DFT results

Task: estimate the PET-OMat-S (machine-learned potential) result for AlCu2Ni [R3m].
Answer: elastic constant C44 52.14 GPa, Poisson's ratio (Hill average) 0.340, longitudinal speed of sound in a polycrystal 5.281 km/s, transverse speed of sound in a polycrystal 2.603 km/s and elastic Debye temperature 377.1 K

When Cs2ZrCl6 (Fm-3m) is measured, the optical gap is 4.77 eV (nanostructure, UV-visible absorption onset).
Task: estimate the HSE06 result for neutral interstitial Zr in cesium hexachlorozirconate (Cs2ZrCl6) [Fm-3m] (supercell of 36 atoms) (remark: doubtful: the k-mesh, or the interpolation on it, may be too coarse).
Answer: computed widest gap near the Fermi level 3.628 eV

Task: estimate the PBEsol result for Fe6Co [I4/mmm].
Answer: density of states within about 0.2 eV of the Fermi level 0.809 states/eV per atom, spin polarisation near the Fermi level 33.61 %, shear modulus (Hill average) 100.2 GPa, Young's modulus (Hill average) 260.4 GPa, elastic constant C11 314.8 GPa and elastic constant C12 164.9 GPa

Task: estimate the PBEsol result for CdHg5Mg4Te10 [C2].
Answer: energy of mixing from Mg2Cd3Te5 and Mg2Hg3Te5 in the I-4m2 structure 1.048 meV/atom

Task: estimate the PBEsol+SOC result for the (10-11) surface of hexalithium uranate (Li6UO6) [R-3m] (15.5 Å thin film).
Answer: electron affinity 2.49 eV

Task: estimate the BLYP result for the (001) surface of CaLaSi2 [Cmcm] (6.6 Å film) (remark: doubtful: it includes the strain energy of another functional's geometry).
Answer: surface energy 0.67 J/m²

Q: What does r2SCAN+rVV10 give for OSe2 [C2]?
A: The computed band gap is 1.26 eV.

Task: estimate the PBEsol result for the (100) surface of PdAuAg4 [C2/m] (12.8 Å film).
Answer: computed band gap 0.00 eV

Q: What does HSE06 give for AgGdSi [P-62m] (remark: doubtful: it includes the strain energy of another functional's geometry)?
A: The formation energy is -0.59 eV per atom.

Q: What does PBEsol give for the (100) surface of Rb2NiAs2 [Cmcm] (6.8 Å film)?
A: The surface energy is 0.22 J/m².

Task: estimate the r2SCAN result for a Ru substitutional on Ge in Heusler Co2FeGe [Fm-3m] (on 1 of 8 sublattice sites).
Answer: lattice constant a 5.730 Å, mean distance from the doped site to its 8 nearest neighbours 2.486 Å and change in volume per atom 1.410 %

Q: What does LDA give for I substituting for Se in K2HgGeSe4 [I-42m] (1 in 16) (remark: doubtful: it includes the strain energy of another functional's geometry)?
A: The substitution energy is 0.09 eV.

Task: estimate the HSE06 result for a neutral Pt-on-Si antisite defect in GaPtSi [P4/nmm] (supercell of 24 atoms).
Answer: density of states within about 0.4 eV of the Fermi level 0.303 states/eV per atom

Q: What does PET-OMAD-S (machine-learned potential) give for GeSbTa [P4/nmm]?
A: The elastic constant C44 is 91.80 GPa, the Poisson's ratio (Hill average) is 0.252, the longitudinal speed of sound in a polycrystal is 4.619 km/s, the transverse speed of sound in a polycrystal is 2.661 km/s and the elastic Debye temperature is 331.1 K.

As measured, CaF2 (Fm-3m) has a formation enthalpy of -1228 kJ/mol (quoted from a thermochemical compilation).
Task: estimate the LDA result for calcium difluoride (CaF2) [Fm-3m] (remark: doubtful: it includes the strain energy of another functional's geometry).
Answer: formation energy -4.18 eV per atom

Task: estimate the PET-MAD-S 1.6 (machine-learned potential) result for a Mg substitutional on Ti in 1T-titanium(IV) selenide (on 1 of 9 sublattice sites) (remark: doubtful: it includes the strain energy of another functional's geometry).
Answer: substitution energy 2.04 eV

Q: What does HSE06 give for the (1 1 0) surface of TiW3 [Fm-3m] (6.7 Å thin film)?
A: The computed band gap is 0.00 eV.

Q: What does r2SCAN give for an In substitutional on Al in Al12Mn [Im-3] (on 1 of 24 sublattice sites)?
A: The lattice constant a is 7.468 Å, the mean distance from the doped site to its 11 nearest neighbours is 2.852 Å and the change in volume per atom is 2.006 %.

Q: What does r2SCAN+rVV10 give for the (010) surface of ThZrTiO6 [Cm] (5.8 Å film)?
A: The electron affinity is 2.56 eV.

Q: What does r2SCAN give for the (11-20) surface of In5N4P [R3m] (5.4 Å thin film)?
A: The ionization energy is 5.12 eV.

Q: What does SG4 give for Al2Cu3Ti [P6_3/mmc] (remark: doubtful: it includes the strain energy of another functional's geometry)?
A: The formation energy is -0.26 eV per atom.

Task: estimate the rev-vdW-DF2 result for the neutral In vacancy (site 2 of 3) in Ga4In3Sb7 [P1] (supercell of 28 atoms).
Answer: computed gap between filled and empty levels 0.000 eV

Q: What does PBEsol give for the neutral Cl vacancy (site 2 of 3) in rubidium copper trichloride (RbCuCl3) [C2/c] (supercell of 40 atoms) (remark: doubtful)?
A: The computed gap between filled and empty levels is 0.000 eV.

Q: What does B3LYP give for Ba6S2Se3 [C2] (remark: doubtful: it includes the strain energy of another functional's geometry)?
A: The energy of mixing from Ba6S5 and Ba6Se5 in the C2/m structure is 4.563 meV/atom.

Task: estimate the PBEsol result for the neutral Mn vacancy in Al5Mn2Y [I4/mmm] (32-site supercell, all Δμ = 0 relative to the elemental phases).
Answer: formation energy 1.27 eV

Q: What does r2SCAN give for neutral interstitial N in ordered In0.4Ga0.6N [Cm] (supercell of 30 atoms)?
A: The net spin moment of the cell is 1.038 μB and the largest spin moment on one atom is 0.450 μB.

Task: estimate the HSE06 result for a film, in (110) orientation, of Ir8V (t_film ≈ 11 Å, surface ∥ parent {100}_cubic, outermost Ir → Co) (remark: doubtful: the result may owe much to the strain of another method's geometry).
Answer: density of states within about 0.2 eV of the Fermi level 0.392 states/eV per atom and spin polarisation near the Fermi level -5.84 %

Task: estimate the PBEsol result for a Si substitutional on B (site 2 of 4) in AsB3P2 [Pmm2] (on 1 of 12 sublattice sites).
Answer: substitution energy 2.00 eV

Q: What does HSE06 give for neutral interstitial As in As3SSc4 [Cmmm] (32-site supercell, all Δμ = 0 relative to the elemental phases) (remark: doubtful: it includes the strain energy of another functional's geometry)?
A: The formation energy is 3.73 eV.

Q: What does HSE06 give for the (0 0 1) surface of AsRhS [P2_13] (8.6 Å thin film)?
A: The electron affinity is 4.66 eV.

Q: What does LDA give for an In substitutional on Mg in chalcopyrite magnesium silicon diphosphide (on 1 of 10 sublattice sites) (remark: doubtful: it includes the strain energy of another functional's geometry)?
A: The substitution energy is 1.62 eV.

Q: What does BLYP give for D022 vanadium trialuminide?
A: The density of states within about 0.4 eV of the Fermi level is 0.286 states/eV per atom.